Computed values

[BEEF-vdW] trigonal NiCoCl6 (space group #162): DOS spin polarization near EF = 61.64 %, largest single-site spin moment (m_max) = 0.793 μ_B
[PBEsol] TaTiV2Pd12 (space group I4/mmm) (remark: doubtful: the average over energy may be far from the value at the Fermi level itself, and can even change the other way): DOS spin polarization near EF = 75.26 %
[PBEsol] tetragonal CuFr2F5 (space group #123): DOS spin polarization near EF = 80.67 %, largest single-site spin moment (m_max) = 0.559 μ_B
[PBEsol] tetragonal PdIr3Ce2Si4 (space group #115), 7.5 GPa: DOS spin polarization near EF = 1.39 %, largest single-site spin moment (m_max) = 0.095 μ_B
[LAK] Sr2LuRuO6 (space group P4/mmm) (remark: not the ground state; doubtful): DOS spin polarization near EF = 9.62 %
[LDA] cubic VKCs2Br6 (space group #225), in the unit cell of Cs2KVCl6: DOS spin polarization near EF = 100 %, largest single-site spin moment (m_max) = 1.756 μ_B
[N12] tetragonal CoRhCaP2 (space group #119), biaxially strained by +1.5% in the (100) plane, cell otherwise fixed: DOS spin polarization near EF = 17.43 %, largest single-site spin moment (m_max) = 0.563 μ_B
[LDA] U2Rh2Sn (space group P4/mbm), +4.5% biaxial strain in the (001) plane: DOS spin polarization near EF = 61.20 %, largest single-site spin moment (m_max) = 1.050 μ_B [measured: unstrained U2Rh2Sn (P4/mbm): ordered moment = 0.53 μB (for U)]
[PBEsol] orthorhombic Ni5CoFeMn (space group #38) (remark: doubtful: two programs disagree under PBEsol): DOS spin polarization near EF = -12.39 %
[r²SCAN] Mg2Co2CuO5 (space group Amm2): DOS spin polarization near EF = -52.17 %, largest single-site spin moment (m_max) = 2.261 μ_B
[PBEsol] AlB2-type CrB2 (space group #191), (0001) in-plane biaxial strain of +1.5% (remark: doubtful): DOS spin polarization near EF = 42.51 %, direction-averaged in-plane stress σip (positive for tension) = 5.963 GPa
[PBEsol] Fe6PtNi (space group P4/mmm), P4/mmm order with 67% unlike pairs: DOS spin polarization near EF = -52.35 %, largest single-site spin moment (m_max) = 2.757 μ_B
[PBEsol] cubic Au3Co (space group #221) (remark: not the ground state; doubtful): DOS spin polarization near EF = -80.38 %
[PBEsol] tetragonal Al8Cu4Np (space group #139), biaxially strained by +4.5% in the (001) plane, cell otherwise fixed: DOS spin polarization near EF = 54.26 %, direction-averaged in-plane stress σip (positive for tension) = 9.910 GPa
[r²SCAN] Gd3S2F4 (space group I4/mmm): DOS spin polarization near EF = -91.94 %, largest single-site spin moment (m_max) = 6.690 μ_B
[PBEsol] tetragonal Mn2TmGe2 (space group #139), biaxially strained by +3% in the (110) plane, cell otherwise fixed: DOS spin polarization near EF = -81.45 %, largest single-site spin moment (m_max) = 2.172 μ_B, E_strain = 21.96 meV/atom, direction-averaged in-plane stress σip (positive for tension) = 6.820 GPa [measured: unstrained Mn2TmGe2 (I4/mmm): ordered moment = 6.63 μB (polycrystal, for Tm, 2 K, neutron powder diffraction)]
[r²SCAN] orthorhombic Ga5AlCu2Gd2 (space group #38) (remark: doubtful): DOS spin polarization near EF = -8.70 %
[PBEsol] tetragonal NdAs2O4Cl (space group #123): DOS spin polarization near EF = 96.26 %, largest single-site spin moment (m_max) = 2.711 μ_B
[PBEsol] tetragonal Ni4Pt3Si (space group #123), 9 GPa: DOS spin polarization near EF = -21.70 %, largest single-site spin moment (m_max) = 0.512 μ_B
[HSE06] tetragonal MnNi3La2Ge4 (space group #115) (remark: doubtful): DOS spin polarization near EF = -5.55 %
[r²SCAN] CrC (space group Fm-3m), -2% biaxial strain in the (001) plane (remark: doubtful): DOS spin polarization near EF = 63.18 %, largest single-site spin moment (m_max) = 2.132 μ_B, E_strain = 9.644 meV/atom, direction-averaged in-plane stress σip (positive for tension) = -9.465 GPa
[r²SCAN] ErZrBi (space group P4/nmm), at 3 GPa: DOS spin polarization near EF = -67.38 %, largest single-site spin moment (m_max) = 2.546 μ_B
[AM05] TiMnAs (space group P-62m), spins up-up-down: DOS spin polarization near EF = 10.82 %, largest single-site spin moment (m_max) = 1.361 μ_B, energy relative to the solution from a ferromagnetic initial guess = -32.95 meV per Mn atom
[PBEsol] tetragonal Ni2UGe2 (space group #139) (remark: not the ground state): DOS spin polarization near EF = 55.07 %
[r²SCAN] trigonal GaCuRbF6 (space group #149): DOS spin polarization near EF = -100 %, largest single-site spin moment (m_max) = 0.778 μ_B
[r²SCAN] hexagonal Ag2NiCo (space group #187): DOS spin polarization near EF = -60.78 %, Voigt–Reuss–Hill shear modulus = 47.21 GPa, E_VRH = 126.7 GPa, elastic constant C11 = 236.0 GPa, elastic constant C12 = 133.0 GPa, elastic constant C13 = 71.34 GPa
[r²SCAN] cubic VTlAgF6 (space group #216), (111) in-plane biaxial strain of -4.5%: DOS spin polarization near EF = 100 %, largest single-site spin moment (m_max) = 1.021 μ_B, direction-averaged in-plane stress σip (positive for tension) = -1.129 GPa
[r²SCAN] Ba2SrFe3O9 (space group P-3m1): DOS spin polarization near EF = 31.41 %, largest single-site spin moment (m_max) = 3.404 μ_B
[PBEsol] tetragonal Fe4USi4 (space group #87) (remark: not the ground state): DOS spin polarization near EF = 45.99 %
[PBEsol] tetragonal AlFe2Hf (space group #123), P4/mmm ordering, 33% unlike pairs (remark: doubtful): DOS spin polarization near EF = -27.56 %
[PBEsol] monoclinic MnLuOTe2 (space group #12) (remark: doubtful): DOS spin polarization near EF = 8.53 %
[MS-PBEl] V6AlSn (space group Pm-3): DOS spin polarization near EF = -37.90 %, largest single-site spin moment (m_max) = 0.353 μ_B